Calculated properties

Compound, Symmetry, Case, Method, Remark, Result, measured
PbGeSSe, Pm, cell parameters taken from SnGeSSe, rev-vdW-DF2, -, mean nearest-neighbour distance 2.643 Å; average distance from the Pb site to its 3 nearest neighbors 2.830 Å, -
B₅P₃As₂, R3m, biaxially strained by +2% in the (0001) plane, PBE0, -, calculated energy gap 2.5 eV, -
Li₃LaBi₂, P3̄m1, biaxially strained by -2% in the (0001) plane, r2SCAN+D3(BJ)-ATM, without LO-TO splitting, maximum zone-center phonon frequency (no LO-TO splitting) 381 1/cm, -
ordered Zr₀.₅Ti₀.₅S₂, I4̄m2, biaxially strained by -1% in the (110) plane, PET-OMat-S (machine-learned potential), -, V/N 22 Å^3/atom, -
TiCl₄, C2/c, -, optB88-vdW, -, calculated energy gap 2.2 eV, -
ordered W₀.₅Mo₀.₅SSe, Pm, "under biaxial strain of +3% in the (001) plane, other dimensions fixed", GFN1-xTB (tight binding), -, calculated energy gap 0.8 eV, "W0.5Mo0.5SSe (alloy, P63/mmc): optical gap 1.74 eV (nanostructure, UV-Vis absorbance)"
ordered SnGe₁.₅Si₀.₅N₄, Cm, biaxially strained by +0.5% in the (001) plane, PBEsol, -, calculated energy gap 1.1 eV, -
CuFePt2F12, P-1, -, PBEsol, -, max. atomic spin moment m_s 3.886 Bohr magnetons, -
ordered CaCd₀.₅Zn₀.₅S₂, P4/mmm, -, LDA, -, V/N 20 Å^3/atom, -
InAlO3, C2/m, -, HSE06@PBE, -, calculated energy gap 3.8 eV, -
TiWTe8, P422, -, PET-MAD-S 1.6 (machine-learned potential), without LO-TO splitting, maximum zone-center phonon frequency (no LO-TO splitting) 236 1/cm, -
AlB₄N₄P, R3m, -, PET-OMat-S (machine-learned potential), -, V/N 8 Å^3/atom, -